{"compound": "MgCd", "space_group": "Pmma", "system": "pH: 7", "method": "a Pourbaix diagram (r2SCAN, with tabulated energies of ions and oxides)", "ΔG_pbx (pH 7, −0.8 V) [eV/atom]": 1.21, "atomic fraction lost to dissolution or gas evolution at pH 7 and −0.8 V (excluding O and H) [%]": 50, "V(O-containing solid products)/V(parent) at pH 7, E = −0.8 V": 0.00}